Simulation summary

rhombohedral Ca$_2$N (R$\bar{3}$m) | TPSS (remark: doubtful: it includes the strain energy of another functional's geometry) | ΔH$_f$: -0.8 eV/atom
tetragonal Fe$_4$Hf$_3$Si$_6$ (I4/mmm) | PBE | ΔH$_f$: -0.6 eV/atom
MnP-type NiSi (Pnma) | PET-OMat-S (machine-learned potential) | ΔH$_f$: -0.5 eV/atom [experimental value: formation enthalpy -89.6 kJ/mol (298 K)]
cubic NaO$_3$Br (P2$_1$3) | SevenNet-l3i5 (machine-learned potential) | ΔH$_f$: -0.6 eV/atom [experimental value: formation enthalpy -334.1 kJ/mol (298.15 K, National Bureau of Standards evaluation of thermochemical measurements)]
orthorhombic KYTi$_2$O$_6$ (Amm2) | SevenNet-l3i5 (machine-learned potential) | ΔH$_f$: -3.0 eV/atom
CdCuO2 (P4/mmm) | revPBE (remark: doubtful: it includes the strain energy of another functional's geometry) | ΔH$_f$: -0.5 eV/atom
hexagonal Al$_2$B$_2$N$_3$P (P$\bar{6}$m2) | PET-OMAD-S (machine-learned potential) (remark: doubtful: it includes the strain energy of another functional's geometry) | ΔH$_f$: 1.0 eV/atom
rhombohedral Mg$_2$Cd$_2$Zn$_3$S$_7$ (R3m) | SevenNet-0+D3(BJ) (machine-learned potential) | ΔH$_f$: -1.0 eV/atom